* hexagonal La₂O₃ (P3̄m1), neutral V_O (4-fold site), 30-atom simulation cell, La-rich chemical potentials: GGA-PBEsol ΔEf 0.81 eV
* jervisite (NaO₆ScSi₂): GGA-PBEsol theoretical smallest direct gap 5.303 eV
* Cu-Bi compound Cu₃Bi₂ (P3̄m1): PBE+D3(BJ) length of lattice vector a 4.108 angstrom, unit-cell edge length c 6.749 angstrom, D_calc 10.25 g/cm^3, average nearest-neighbor distance 2.584 angstrom, average interlayer spacing 6.749 angstrom
* scandium indium aluminum nitride ScIn₂Al₃N₆ (P31m), neutral V_In, relative to the pure elements, supercell of 36 atoms: GGA-PBEsol ΔEf 6.22 eV
* In3GaSe3S (P3m1), neutral Ga vacancy, 32-atom cell: r²SCAN+D3(BJ) theoretical widest DOS gap near the Fermi level EF 0.536 eV, theoretical energy gap between occupied and unoccupied states 0.000 eV
* magnesium copper zinc oxide MgCuZnO₃ (P3m1), (112̄0) surface, thickness t = 9.6 Å: PET-OMat-S (machine-learned potential) surface energy γ 0.90 J m⁻²
* rutile-type O₂Si(0 0 1) surface, thickness t = 9.4 Å: HSE06 E_vac − E_VBM 7.86 eV; vs expt.: O2Si (amorphous): ionisation energy 9.4 eV
* GeO₆Si₂ (C2): LDA (remark: doubtful: it includes the strain energy of another functional's geometry) mixing energy relative to SiO₂ and GeO₂ in the P3221 structure 10.15 meV/atom
* WMoSeTe3 (P3m1): rev-vdW-DF2 theoretical widest DOS gap near the Fermi level EF 0.638 eV, theoretical energy gap between occupied and unoccupied states 0.638 eV
* HfZr3O8 (Pmm2), Y substituting for Zr (site 2 of 2), 1 in 6: RPBE (remark: doubtful: the moment doesn't fit the electron count, so bands are partly filled on this k-mesh) total spin magnetic moment of the cell 0.793 μB, largest single-site spin moment (m_max) 0.121 μB
* ferroselite (FeSe₂): LDA length of lattice vector a 4.696 angstrom, lattice parameter b 5.657 angstrom, unit-cell edge length c 3.524 angstrom, D_calc 7.584 g/cm^3, average nearest-neighbor distance 2.313 angstrom, min. internuclear distance 2.313 angstrom; vs expt.: a = 4.783, b = 5.777, c = 3.579 Å (50 K, diffraction, on the paper's own axes), density 7.21 g/cm³ (ferroselite)
* AsBiGaIn(112̄0) surface (P3m1), thickness t = 8.7 Å: LDA E_vac − E_VBM 4.79 eV
* C, F_C in a sheet, in-plane εxx = εyy = +3.2%, 1/32 substitution: GGA-PBE E_vac − E_VBM 4.88 eV
* Rh-Co compound RhCo₂ (P3m1): GGA-PBEsol enthalpy of formation 0.07 eV atom⁻¹
* V-Bi compound V₃Bi₂ (R3̄m): LDA density of states N(E) averaged over approximately EF ± 0.4 eV 0.909 states/eV per atom
* delafossite AlCuO₂ (R3̄m), neutral Cu_Al, 28-atom supercell at +0.8% (0001) epitaxial strain: r²SCAN theoretical widest DOS gap near the Fermi level EF 1.944 eV, theoretical energy gap between occupied and unoccupied states 0.225 eV
* ordered Zr₀.₅Ti₀.₅O₂ (Pmma), Nb_Ti, doped with 25% niobium: GGA-PBE (remark: doubtful) total spin magnetic moment of the cell 0.250 μB, largest single-site spin moment (m_max) 0.092 μB
* wurtzite AsGa(101̄0) surface (P6₃mc), thickness t = 17.5 Å: PBE0@PBE CBM depth below vacuum 3.68 eV; vs expt.: AsGa (cubic, F-43m): electron affinity 4.07 eV
* L10 NiZn (P4/mmm), (110) surface, 7.7 Å film: WC (remark: doubtful: it includes the strain energy of another functional's geometry) surface energy γ 1.92 J m⁻²
* ClCs₂PTi(112̄0) surface (P6̄m2), thickness t = 4.3 Å: r²SCAN largest single-site spin moment (m_max) 1.409 μB
* indium gallium aluminum nitride InGaAlN₃ (P3m1), (112̄0) surface, thickness t = 6.5 Å: HSE06@PBE theoretical band gap 2.17 eV
* Ru2Ir, (0001) film, about 13 Å thick ({111} on the underlying cubic axes), with Co for the outermost Ru: GGA-PBEsol density of states N(E) averaged over approximately EF ± 0.2 eV 1.281 states/eV per atom, spin polarization near EF -35.22 %, largest single-site spin moment (m_max) 1.764 μB
* ScAlN2 (R-3m), (10-10) surface, 5.3 Å film: HSE06 CBM depth below vacuum 3.85 eV
* tungsten sulfide WS₃ (P4/ncc), 2D form, thickness 1 layer: r²SCAN CBM depth below vacuum 4.67 eV
* Ge₂N₄Si (P2₁/m), neutral V_Si, relative to the pure elements, supercell of 28 atoms: LDA ΔEf 12.39 eV
* CsAsF6 (R-3), (11-20) surface, 7.4 Å film: GGA-PBE CBM depth below vacuum 3.38 eV
* AlAsIn₂Sb₂(112̄0) surface (P3m1), thickness t = 4.5 Å: GGA-PBEsol theoretical smallest direct gap 1.548 eV
* willemite-II N₄Si₃, Al_Si, sublattice concentration 1/12: GGA-PBE length of lattice vector a 6.521 angstrom, average nearest-neighbor distance at the 4-coordinate dopant site 1.868 angstrom, volume change per atom 1.544 %
* titanium palladium silicide TiPdSi₂ (Pmn2₁), (1 0 0) surface, thickness t = 5.9 Å: GGA-PBE density of states N(E) averaged over approximately EF ± 0.2 eV 0.677 states/eV per atom
* Ga3As2Bi (I-4m2), (100) surface, 8.5 Å film: MACE-MPA-0 (machine-learned potential) surface energy γ 0.41 J m⁻²
* tantalum phosphide TaP (I4₁md), (1 1 0) surface, thickness t = 7.1 Å: GGA-PBEsol work function φ 4.24 eV
* CSi₃ (Imm2): r²SCAN bulk modulus B 136 GPa